According to B1WC, Ca5MnP4 (Cm) (remark: not the ground state) has a calculated largest spacing between adjacent energy levels near the Fermi level of 1.502 eV, a calculated energy separation between the highest filled and lowest empty states of 1.502 eV and a maximum site-projected spin moment of 4.236 μ_B.
At the r2SCAN0 level, N5S5Cl (C2/c) shows a calculated largest spacing between adjacent energy levels near the Fermi level of 2.985 eV and a calculated energy separation between the highest filled and lowest empty states of 2.985 eV.
At the HSE06 level, Mg7AuC12 (Cm) (far pair) shows a calculated largest spacing between adjacent energy levels near the Fermi level of 1.285 eV and a calculated energy separation between the highest filled and lowest empty states of 1.285 eV.
At the HSE06 level, rubidium incorporated on the potassium sublattice in KCdCO₃F (#188) (1 out of 6) shows a calculated largest spacing between adjacent energy levels near the Fermi level of 4.944 eV and a calculated energy separation between the highest filled and lowest empty states of 4.944 eV. Experimentally, undoped KCdCO3F (P-6m2) has an optical gap of 5.11 eV (powder, diffuse reflectance).
At the HISS level, orthorhombic Ba2SiO4 (Pnma) shows a calculated largest spacing between adjacent energy levels near the Fermi level of 7.230 eV and a calculated energy separation between the highest filled and lowest empty states of 7.230 eV.
At the HSEsol level, a W substitutional on Cd (W(Cd)) in cinnabar-type CdTe (1 in 12) shows a calculated largest spacing between adjacent energy levels near the Fermi level of 0.439 eV, a calculated energy separation between the highest filled and lowest empty states of 0.439 eV, a total spin magnetic moment of the cell of 2 μ_B and a maximum site-projected spin moment of 1.574 μ_B. When undoped CdTe (F-43m) is measured, the band gap is 1.45 eV (bulk).
According to GGA-PBEsol, MgTl2SiSe4 (I-42m) has a calculated largest spacing between adjacent energy levels near the Fermi level of 0.468 eV and a calculated energy separation between the highest filled and lowest empty states of 0.468 eV.
At the optB86b-vdW level, a Zn substitutional on Cu (Zn(Cu)) in RbK3Cu2As2 (Pm) (1 in 8) shows a calculated largest spacing between adjacent energy levels near the Fermi level of 0.637 eV and a calculated energy separation between the highest filled and lowest empty states of 0.000 eV.
According to HSE06, Bi substituting for Cr (site 2 of 2) in RbCrCl3 (C2/c) (1 in 8) (remark: not the ground state) has a calculated largest spacing between adjacent energy levels near the Fermi level of 1.899 eV, a calculated energy separation between the highest filled and lowest empty states of 1.899 eV and a maximum site-projected spin moment of 3.604 μ_B.
At the HISS level, Ba2CN2Br2 (C2/m) shows a calculated largest spacing between adjacent energy levels near the Fermi level of 5.520 eV and a calculated energy separation between the highest filled and lowest empty states of 5.520 eV.
According to evGW0@r2SCAN, Br substituting for Cl in TlCdF2Cl (P4mm) (25% Br) has a calculated largest spacing between adjacent energy levels near the Fermi level of 4.711 eV and a calculated energy separation between the highest filled and lowest empty states of 4.711 eV.
At the HSE06 level, Li substituting for V in scheelite-type ScVO4 (I41/a) (1 in 10) shows a calculated largest spacing between adjacent energy levels near the Fermi level of 2.832 eV, a calculated energy separation between the highest filled and lowest empty states of 2.832 eV, a total spin magnetic moment of the cell of 4 μ_B and a maximum site-projected spin moment of 0.788 μ_B. When undoped ScVO4 (I41/amd) is measured, the optical gap is 3.49 eV (77 K, lowest band of the luminescence excitation spectrum).